DFT results

rutile IrO$_{2}$, +2.25% [100]/[001] shear strain | HSE (remark: without LO-TO splitting) | top optical phonon: 770 cm⁻¹ [measured: unstrained IrO2 (rutile, P42/mnm): highest zone-centre phonon 752 cm⁻¹ (Raman scattering)]
tetragonal AsGa$_{2}$In$_{2}$P$_{3}$ (P$\bar{4}$m2) | HSE12s | lowest optical phonon at the zone centre (negative if imaginary): 55.94 cm⁻¹
LiSrAs (P4/nmm) | GGA-PBEsol | elastic constant C33: 56.22 GPa | elastic constant C44: 32.21 GPa | Poisson's ratio (Hill average): 0.212 | longitudinal speed of sound in a polycrystal: 4.504 km/s | transverse speed of sound in a polycrystal: 2.724 km/s | elastic Debye temperature: 315.6 K
Ti3NbAl4 (C2) | BEEF-vdW (remark: doubtful: the average over energy may be far from the value at the Fermi level itself, and can even change the other way) | density of states within about 0.2 eV of the Fermi level: 0.812 states/eV per atom
tetragonal CdSSeZn (P$\bar{4}$m2), at the lattice parameters of MgZnSSe | GGA-PBEsol (remark: doubtful) | mean electronic relative permittivity: 6.929 | long-wavelength refractive index (mean over directions): 2.632
tetragonal HfPS (P4/nmm) | SG4 | energy of formation: -1.29 eV per atom
TiPd2 (I4/mmm), -2% uniaxial strain along [001] | r²SCAN | lowest optical phonon at the zone centre (negative if imaginary): 141.4 cm⁻¹
Sc2PBi (P63/mmc), +0.5% biaxial strain in the (11-20) plane | PET-OMAD-S (machine-learned potential) | lowest optical phonon at the zone centre (negative if imaginary): 51.89 cm⁻¹
FeCo2Al4 (I4/mmm) | MACE-MPA-0 (machine-learned potential) | lowest optical phonon at the zone centre (negative if imaginary): 88.41 cm⁻¹
hexagonal AgBa$_{2}$Bi$_{2}$Li (P$\bar{6}$m2) | PET-OMAD-S+D3(BJ) (machine-learned potential) | shear modulus (Hill average): 25.48 GPa | Young's modulus (Hill average): 62.49 GPa | elastic constant C11: 87.66 GPa | elastic constant C12: 25.74 GPa | elastic constant C13: 25.70 GPa | elastic constant C33: 39.17 GPa
Rb6Cl2IBr3 (C2) | rev-vdW-DF2 (remark: doubtful: it includes the strain energy of another functional's geometry) | energy of formation: -1.98 eV per atom
BaRuCuGe2 (I-4m2) | HSE | energy of formation: -0.36 eV per atom
rhombohedral Cu$_{2}$NiSr (R3m) | r²SCAN | density of states within about 0.2 eV of the Fermi level: 0.454 states/eV per atom | mean Fermi velocity: 5.499 10⁵ m/s | Drude plasma energy (mean over directions): 4.945 eV | Drude plasma energy (in the basal plane): 5.567 eV | Drude plasma energy (along c): 3.375 eV | resistivity times mean free path, ρλ (mean over directions): 13.75 10⁻¹⁶ Ω m²
In2BNP2 (Cm), -0.75% uniaxial strain along [001] | r²SCAN | energy relative to the unstrained cell: 0.357 meV/atom | uniaxial stress, positive in tension: -0.919 GPa
trigonal Hf$_{2}$S$_{3}$Se$_{5}$Zr$_{2}$ (P3m1) | HISS | theoretical smallest direct gap: 2.131 eV
W2AuPd3 (Pmm2) | EAM (force field) | volume: 16.5 Å³ per atom
monoclinic OS$_{5}$SrTa$_{2}$ (Cm) | HSE | volume: 22.4 Å³ per atom
mohite (Cu$_{2}$S$_{3}$Sn) | PET-MAD-S 1.6 (machine-learned potential) | lowest optical phonon at the zone centre (negative if imaginary): 53.99 cm⁻¹
cubic CLu$_{3}$Tl (Pm$\bar{3}$m) | PET-OMAD-S (machine-learned potential) | shear modulus (Hill average): 65.30 GPa | Young's modulus (Hill average): 156.7 GPa | elastic constant C11: 189.6 GPa | elastic constant C12: 35.80 GPa | elastic constant C44: 58.53 GPa | Poisson's ratio (Hill average): 0.200
rhombohedral ordered Sn$_{0.75}$Si$_{0.25}$O$_{2}$ (R$\bar{3}$) | GGA-PBEsol | elastic constant C13: 117.4 GPa | elastic constant C33: 451.9 GPa | elastic constant C44: 97.03 GPa | Poisson's ratio (Hill average): 0.287 | longitudinal speed of sound in a polycrystal: 7.446 km/s | transverse speed of sound in a polycrystal: 4.071 km/s
SrZn2Al2 (I4/mmm), on the lattice of LaZn2Al2 | HSE | theoretical band gap: 0.00 eV
Al3InP2AsSb (P1) | LAK (remark: doubtful: it includes the strain energy of another functional's geometry) | energy of mixing from In4P2AsSb and Al4P2AsSb in the I-4 structure: 7.325 meV/atom
monoclinic Ag$_{2}$CdSSnTe$_{3}$ (Cm), under uniaxial strain of -2% in the [010] direction | r²SCAN | volume: 31.1 Å³ per atom
orthorhombic AuCsHgTe$_{2}$ (Cmme) | vdW-DF-cx | mean electron mass: 0.37 electron masses
triclinic Al$_{2}$MgSSeTe$_{2}$ (P1) | r²SCAN (remark: doubtful) | hole mass (harmonic mean over directions): 0.587 m_e
monoclinic MgPb$_{2}$Se$_{4}$Sn (Pm) | r²SCAN | energy of formation: -0.69 eV per atom
In2PAs (R3m) | PET-MAD-S 1.6 (machine-learned potential) (remark: without LO-TO splitting) | top optical phonon: 321 cm⁻¹
LaSc2In2N5 (C2/m) | GGA-PBEsol (remark: without LO-TO splitting) | top optical phonon: 559 cm⁻¹
cubic AgCl$_{6}$Fr$_{2}$Mo (Fm$\bar{3}$m) | r²SCAN | lowest optical phonon at the zone centre (negative if imaginary): 42.07 cm⁻¹
cubic AsBa$_{2}$O$_{6}$Ta (Fm$\bar{3}$m) | LDA (remark: doubtful: it includes the strain energy of another functional's geometry) | energy of formation: -2.88 eV per atom
rhombohedral C$_{2}$MgO$_{6}$Pb (R$\bar{3}$) | PET-OMat-S (machine-learned potential) (remark: without LO-TO splitting) | top optical phonon: 1391 cm⁻¹
LaPdP (I41md) | HSE | theoretical band gap: 0.00 eV